First-principles data

optB88-vdW run on cubic NbC finished: bulk modulus = 295 GPa; vs experiment: bulk modulus = 296 GPa
MACE-MPA-0 (machine-learned potential) run on Br2 Mn2 O5 Sr3 (I4/mmm) (remark: doubtful: it relaxed to a cell whose proportions differ from the given one's by over 8%) finished: bulk modulus = 30 GPa
GGA-PBE run on AuCu3-type LaSn3 finished: bulk modulus = 54 GPa; vs experiment: bulk modulus = 51.5 GPa (295 K, from elastic constants of the neutron phonon dispersion)
PET-MAD-S 1.6 (machine-learned potential) run on Cu6 Pb1 Sn1 (Pmm2) finished: bulk modulus = 97 GPa